HSE06 gives V6B3C [Amm2] a lowest q = 0 optical phonon frequency ν$_{opt}$ (minus sign if imaginary) of 246.6 1/cm.

SevenNet-0 (machine-learned potential) gives Zn3SSeTe [Cm] a bulk modulus of 56 GPa.

HSE06 gives monoclinic Ba$_{2}$Ga$_{2}$Al$_{2}$Se$_{7}$S [Cm] a calculated energy band gap of 3.0 eV.

r2SCAN+D3(BJ)-ATM gives tetragonal LaAgOSe [P4/nmm] (uniaxially strained by -2% along [001]) a calculated energy band gap of 1.7 eV.

r2SCAN predicts that Cu2SiS3 [Cmc21] (-2% uniaxial strain along [100]) has a longest Si–neighbour distance in the first coordination sphere of 2.247 Å and an average Poisson strain of 0.569 %.

HSE06 predicts that InSn2Te3 [C2/m] has a mean atomic volume of 31 Å³ per atom.

HISS predicts that Cu3SeF2 [Immm] has a mean atomic volume of 14 Å³ per atom.

SOGGA gives tetragonal Ga$_{2}$Al$_{4}$P$_{3}$As$_{3}$ [P-4m2] a ΔE$_{f}$ of -0.4 eV/atom.

r2SCAN gives A-type La$_{2}$O$_{3}$ (uniaxially strained by -3% along [11-20]) a static dielectric constant ε$_{0}$ of 25. Experimentally, unstrained La2O3 (hexagonal, P-3m1) has a static permittivity of 30.

HSE12s gives MgY2SnN4 [I-42m] (remark: without LO-TO splitting) a top zone-centre optical mode of 643 1/cm.

HSE06 predicts that tetragonal Nb$_{2}$Al [I4/mcm] has a calculated energy band gap of 0.0 eV. In the lab, Nb2Al (phase not stated) shows a band gap of 0 eV (metallic, no gap).

AM05+SOC predicts that tetragonal SrGa$_{3}$Al [I4mm] has a density of states N(E) averaged over approximately E$_{F}$ ± 0.2 eV of 0.233 states/eV per atom.

r2SCAN gives zinc-blende ZnSe [F-43m] (uniaxially strained by +1.5% along [001]) a static dielectric constant ε$_{0}$ of 10. Measurements on unstrained ZnSe (F-43m) find a static permittivity of 9.12 (300 K).

r2SCAN gives HfTiZrPd [P4mm] a ΔE$_{f}$ of -0.3 eV/atom.

N12 gives monoclinic Pb$_{2}$CaMoO$_{6}$ [C2/m] a bulk modulus of 104 GPa.

PBEsol gives triclinic RbHSe [P-1] a static dielectric constant ε$_{0}$ of 6.

r2SCAN gives monoclinic Zr$_{2}$NbC$_{2}$ [C2/c] an electron-phonon resistivity at 300 K of 29 μΩ-cm.

r2SCAN-L gives tetragonal TaRh$_{2}$Ni [P4/mmm] a density of states N(E) averaged over approximately E$_{F}$ ± 0.2 eV of 0.874 states/eV per atom and a mean carrier speed at the Fermi energy of 2.629 10⁵ m/s.

rev-vdW-DF2 predicts that rhombohedral LaZrAs$_{2}$ [R-3m] has a density of states N(E) averaged over approximately E$_{F}$ ± 0.2 eV of 0.448 states/eV per atom and a mean carrier speed at the Fermi energy of 5.574 10⁵ m/s.

r2SCAN gives trigonal TiMoSi$_{2}$C$_{4}$ [P3m1] (under an applied pressure of 12 GPa) a lowest q = 0 optical phonon frequency ν$_{opt}$ (minus sign if imaginary) of 103.6 1/cm.

HSE06 predicts that Hf2S [P63/mmc] (+1.5% biaxial strain in the (0001) plane) has a density of states N(E) averaged over approximately E$_{F}$ ± 0.2 eV of 0.292 states/eV per atom, an E$_{strain}$ of 6.861 meV atom⁻¹ and a ⟨σ$_{∥}$⟩ (tension positive) of 3.739 GPa.

PBEsol gives tetragonal SrAl$_{3}$Si [I4mm] a Drude plasma energy ħω_p averaged over directions of 5.125 eV, a basal-plane Drude plasma energy ħω_p of 5.848 eV, a Drude plasma energy ħω_p along the c axis of 3.223 eV, a directionally averaged resistivity–mean free path product of 15.58 10⁻¹⁶ Ω m², a ρλ perpendicular to the c-axis of 12.48 10⁻¹⁶ Ω m² and a ρλ along the c-axis of 31.06 10⁻¹⁶ Ω m².

PBEsol gives HfNbN2 [Pmma] a Debye temperature from elastic constants of 575.5 K.

PBE0 predicts that Mg2Zn3SSe4 [R3m] (+0.8% biaxial strain in the (10-10) plane) has a calculated energy band gap of 3.2 eV.

HSE06 predicts that Ir5Al3 [Cmmm] has a density of states N(E) averaged over approximately E$_{F}$ ± 0.2 eV of 0.362 states/eV per atom.

HSE06 predicts that tetragonal Na$_{4}$Be$_{4}$As$_{3}$P [I4mm] has a calculated energy band gap of 2.0 eV.

PBEsol predicts that hexagonal Zn$_{2}$SbTe [P-6m2] has a bulk modulus of 63 GPa.

PBEsol+SOC gives rhombohedral CrNiF$_{6}$ [R-3] a largest single-site spin moment (m$_{max}$) of 1.963 Bohr magnetons and a max. abs. orbital moment on a single atom of 0.161 Bohr magnetons.

WC gives triclinic Ga$_{2}$In$_{2}$TeS$_{3}$Se$_{2}$ [P1] a m$_{e}$* of 0.16 m₀.

HISS gives Au2Al2SeS3 [C2] a calculated smallest direct gap of 2.940 eV.

MACE-MPA-0 (machine-learned potential) gives tetragonal BaCu$_{2}$B$_{2}$ [I4/mmm] a mean atomic volume of 17 Å³ per atom.

r2SCAN predicts that tetragonal ReFe$_{2}$Ni [P4/mmm] (under an applied pressure of 2.5 GPa) has an a of 3.555 Å, a unit-cell edge length c of 3.722 Å, a mass density of 12.59 g/cm3 and a nearest-neighbor distance averaged over all atoms of 2.514 Å.